1. monoclinic Bi2O2(SO3) (Pc, No. 7): r²SCAN+rVV10 electron polaron level depth (E_CBM − ε_pol) 2.59 eV, self-trapping energy of the electron polaron 0.79 eV, self-trapping energy EST of an electron polaron on a metal or metalloid atom 0.79 eV
2. orthorhombic ZrTi2O (zirconium titanium oxide) (Cmmm, No. 65), (021) surface: DFT (r2SCAN) r2SCAN E_ads(H2, molecular) -0.45 eV
3. triclinic Na24Er7LuBr48 (sodium erbium lutetium bromide) (P-1, No. 2): r²SCAN+rVV10 E_f -1.92 eV atom⁻¹
4. cubic Hg3ZnS4 (mercury zinc sulfide) (P-43m, No. 215), hydrogen in an interstitial position (H(i)): a hydrogen-like model (on r²SCAN+rVV10's band mass) (remark: a hydrogen-like estimate) depth of the defect's deepest level from the nearer band edge 0.00 eV, donor ionisation energy (EC − ED) 0.00 eV
5. rhombohedral LuMg2Cr3S8 (lutetium magnesium chromium sulfide) (R-3m, No. 166), (01-12) surface: DFT (r2SCAN) (remark: on (01−12), next to Cr and S) r2SCAN energy of H2 fragments coadsorbed on neighboring sites 0.59 eV
6. beta-P4S5(100) slab: r²SCAN+rVV10 surface energy 0.17 J/m^2
7. cubic Mo3Co3N (molybdenum cobalt nitride) (Fd-3m, No. 227): DFT (r2SCAN) average volume per atom 11.9 Å³/atom
8. tetragonal Ta-Mo-Mn compound Ta4MoMn (P4/mmm, No. 123): DFT (r2SCAN) average volume per atom 16.3 Å³/atom
9. orthorhombic Ba-Pt-Bi compound Ba3Pt4Bi4(114) slab (Immm, No. 71): DFT (r2SCAN) vacuum work function 3.58 eV
10. ThOs2SiC (Cmcm): DFT (r2SCAN) E_f -0.58 eV atom⁻¹
11. cubic Mn-Pt-In compound Mn3Pt12In (Im-3m, No. 229): DFT (r2SCAN) bulk modulus K 223 GPa
12. monoclinic La4Bi3Se (lanthanum bismuth selenide) (P2/c, No. 13): r²SCAN+rVV10 (remark: 100% if the elements aren't told apart) fractional area of the dominant set of symmetry-equivalent faces on the Wulff polyhedron 66 %
13. triclinic Te17Se12 (P1, No. 1): r²SCAN+rVV10 mass density 5.80 g/cm³, E_hull (compound itself excluded from the hull) 20 meV per atom, cohesive energy Ec 2.58 eV atom⁻¹
14. LaAu2In3 (C2/m), (31-2) surface: DFT (r2SCAN) surface energy 0.87 J/m^2
15. cubic Hf-Mo-In compound Hf2MoIn (Fm-3m, No. 225): DFT (r2SCAN) mass density 11.97 g/cm³, E_hull (compound itself excluded from the hull) 120 meV per atom, cohesive energy Ec 5.34 eV atom⁻¹, electronic density of states at the Fermi level N(EF) 0.52 per eV per atom
16. orthorhombic Ca-Pt-Ga compound Ca4PtGa3 (Amm2, No. 38): DFT (r2SCAN) net magnetic moment μ 0.00 μ_B/atom
17. rhombohedral SrAl2Sb2O7(0001) slab (R-3, No. 148): band alignment in G0W0 (on r²SCAN's bands) G0W0 ionization potential of the most stable surface 6.62 eV, one-shot GW electron affinity at the most stable facet 0.99 eV
18. tetragonal Mo8ClF47(101) slab (I4mm, No. 107): r²SCAN+rVV10 surface energy 0.00 J/m^2
19. ScCo3Zn9 (C2/m): DFT (r2SCAN) average volume per atom 13.8 Å³/atom
20. BaGaF5 (P212121): PBEsol ΔSCF, scaled to measurement est. first 4f-to-5d transition energy of Ce(III) in absorption 4.83 eV
21. rhombohedral InGaO2 (indium gallium oxide) (R-3m, No. 166): DFT (r2SCAN) net magnetic moment μ 0.00 μ_B/atom
22. Cs2CoO3 (Cmce), element: O: r²SCAN+U surface oxygen vacancy formation energy 1.44 eV
23. Gd3BiMo6O24 (P1): DFT (r2SCAN) mass density 5.76 g/cm³, E_hull (compound itself excluded from the hull) 0 meV per atom, cohesive energy Ec 5.92 eV atom⁻¹
24. monoclinic BaZn(SeO3)2 (P21/c, No. 14): DFT (r2SCAN) bulk modulus K 31 GPa
25. monoclinic Cu2MgSiTeSe3(11-2) slab (Cm, No. 8): DFT (r2SCAN) surface energy 0.44 J/m^2
26. hexagonal GaHf4N3 (gallium hafnium nitride) (P63/mmc, No. 194), neutral nitrogen monovacancy (VN), N-rich regime: DFT (r2SCAN) E_form 3.69 eV
27. monoclinic Sn2Te5 (tin telluride) (C2/m, No. 12): HSE06 with spin-orbit coupling computed band gap 0.68 eV
28. monoclinic Mg-Ag-Zn compound Mg3Ag6Zn (P21/m, No. 11): DFT (r2SCAN) average volume per atom 17.3 Å³/atom
29. monoclinic AgAlTeS(110) slab (Cc, No. 9): DFT (r2SCAN) surface energy 0.35 J/m^2
30. trigonal Mg3O(OH)4 (P-3m1, No. 164): hybrid DFT (HSE06) computed band gap 5.84 eV
31. hexagonal Hf3ZnC2 (hafnium zinc carbide) (P63/mmc, No. 194): r²SCAN+rVV10 modulus of rigidity 105 GPa, Young's modulus (Y) 259 GPa
32. Au2SbS2 (C2/m): hybrid DFT (HSE06) computed smallest valence-to-conduction band separation at the same k-point 1.62 eV